First-principles data

AgLaTiO₄ (space group P4/nmm)
functional: N12
atomic volume: 13.6 Å³/atom
measured: volume 13.31 Å³/atom (diffraction)